## NaMoCl6 (R-3)
LDA results
magnetic moment: 0.13 μB per atom

## CrMoSi4C6 (P3m1)
HSE12s results
magnetic moment: 0.17 μB per atom

## Zr3Co6Al2In (Immm)
HSE06 results
magnetic moment: 0.75 μB per atom

## Ba2LaRuO6 (P-1), ε_biax = +1% in the (100) plane
TASK results
remark: not the ground state
magnetic moment: 0.30 μB per atom

## B2 MnZn (Pm-3m), using the MnAl cell parameters
HSE06 results
magnetic moment: 2.04 μB per atom

## IrCoCuAl (F-43m)
r2SCAN+rVV10 results
magnetic moment: 0.36 μB per atom

## Mn2OSe (I-42d)
r2SCAN results
remark: not the ground state
magnetic moment: 2.50 μB per atom

## TiV2O4 (Imma)
r2SCAN results
magnetic moment: 0.00 μB per atom

## VWS3Se (P3m1)
v2-sregTM results
magnetic moment: 0.15 μB per atom

## Na2TiCrTe4 (P2/m)
r2SCAN results
magnetic moment: 0.50 μB per atom

## Ti2Co3Al (Cmmm)
rVV10 results
magnetic moment: 0.33 μB per atom

## Fe7Co (R-3m)
HISS results
magnetic moment: 2.90 μB per atom

## Ni3Pd (I4/mmm)
vdW-DF-C09 results
magnetic moment: 0.56 μB per atom
experiment: Ni0.75Pd0.25 (alloy, Fm-3m): saturation moment per atom = 0.59 μB

## wolframite-type nickel(II) molybdate, ε_biax = +2% in the (010) plane
r2SCAN+rVV10 results
remark: not the ground state
magnetic moment: 0.33 μB per atom

## chromium diselenide (Cmcm)
r2SCAN+rVV10 results
magnetic moment: 0.00 μB per atom

## Sc2Mn2Ni3Rh (Fmmm)
r2SCAN results
magnetic moment: 1.14 μB per atom